Simulation summary

compound; space group; case; expt.; theory; result
Sc3FeIn3Ge2; P-62m; -; -; GGA-PBEsol; "length of lattice vector a 7.026 angstrom; c lattice constant 3.977 angstrom; density 6.647 g cm⁻³; mean distance to the closest neighbouring atom 2.703 angstrom; smallest interatomic separation 2.631 angstrom"
VSnS4; #31; -; -; r2SCAN+D3(BJ); "length of lattice vector a 3.466 angstrom; b-axis lattice constant 6.236 angstrom; c lattice constant 11.49 angstrom; density 3.982 g cm⁻³; mean distance to the closest neighbouring atom 2.408 angstrom; average layer spacing d_avg 5.747 angstrom"
Ni3Si; Pm-3m; Re substituting for Si, 12.5% Re; -; r²SCAN; "length of lattice vector a 3.481 angstrom; ⟨d_NN⟩ (dopant site, 12-fold coordination) 2.473 angstrom; relative change in volume per atom 1.434 %"
YCuSi; #194; Sc at the Y position, 1 in 8; -; r²SCAN; "length of lattice vector a 4.087 angstrom; c lattice constant 7.592 angstrom; ⟨d_NN⟩ (dopant site, 12-fold coordination) 2.988 angstrom; relative change in volume per atom -1.688 %"
Hf4Ti2CN5; P1; -; -; r²SCAN; "length of lattice vector a 3.164 angstrom; b-axis lattice constant 5.490 angstrom; c lattice constant 8.289 angstrom"
ScO; P63/mmc; -; -; r²SCAN; "length of lattice vector a 3.107 angstrom; c lattice constant 5.342 angstrom"
ZrRhGa; P-62m; -; a = 7.214, c = 3.367 Å (X-ray diffraction); r²SCAN; "length of lattice vector a 7.255 angstrom; c lattice constant 3.330 angstrom; density 8.658 g cm⁻³; mean distance to the closest neighbouring atom 2.668 angstrom; smallest interatomic separation 2.581 angstrom"
RbKAlF5; #47; H at the F position (2-fold site), 1 in 20; -; HSE06; "length of lattice vector a 3.700 angstrom; b-axis lattice constant 5.978 angstrom; c lattice constant 6.311 angstrom; ⟨d_NN⟩ (dopant site, 2-fold coordination) 1.782 angstrom; relative change in volume per atom -0.559 %"
Rh4SiP; #166; As at the P position, 1 in 4; -; r²SCAN; "length of lattice vector a 3.939 angstrom; c lattice constant 19.20 angstrom; ⟨d_NN⟩ (dopant site, 8-fold coordination) 2.438 angstrom; relative change in volume per atom 1.301 %"
Ga6As5Sb; P3m1; Si substituting for Ga (site 2 of 6), 1 in 18; -; r²SCAN; "length of lattice vector a 4.086 angstrom; c lattice constant 19.79 angstrom; ⟨d_NN⟩ (dopant site, 4-fold coordination) 2.434 angstrom; relative change in volume per atom 0.546 %"
RhPtNi2Ge2; #99; -; -; r²SCAN; "length of lattice vector a 3.583 angstrom; c lattice constant 6.194 angstrom"
ordered Sn0.5Ge0.5SSe; #11; Si at the Sn position, 1 in 4; -; r2SCAN+rVV10; "length of lattice vector a 6.218 angstrom; b-axis lattice constant 3.588 angstrom; c lattice constant 12.10 angstrom; ⟨d_NN⟩ (dopant site, 6-fold coordination) 2.436 angstrom; relative change in volume per atom -2.363 %"
Ti2GeO6; #136; Hf at the Ti position, 1 in 8; -; r²SCAN; "length of lattice vector a 4.557 angstrom; c lattice constant 8.873 angstrom; ⟨d_NN⟩ (dopant site, 6-fold coordination) 2.055 angstrom; relative change in volume per atom 1.782 %"
Sc2ZrZn; -; thin (110)-oriented layer, about 9 Å thick (on the ordered crystal's own axes); -; GGA-PBEsol; "length of lattice vector a 4.521 angstrom; b-axis lattice constant 7.952 angstrom; mean distance to the closest neighbouring atom 2.839 angstrom; thickness between the outermost atoms 6.767 angstrom"
rhenium trioxide; #191; -; ReO3 (Pm-3m): density = 7.43 g/cm³; r²SCAN; "length of lattice vector a 3.569 angstrom; c lattice constant 3.722 angstrom; density 9.471 g cm⁻³; mean distance to the closest neighbouring atom 1.961 angstrom; smallest interatomic separation 1.861 angstrom"
WGeSi; #99; -; -; r²SCAN; "length of lattice vector a 3.268 angstrom; c lattice constant 16.00 angstrom"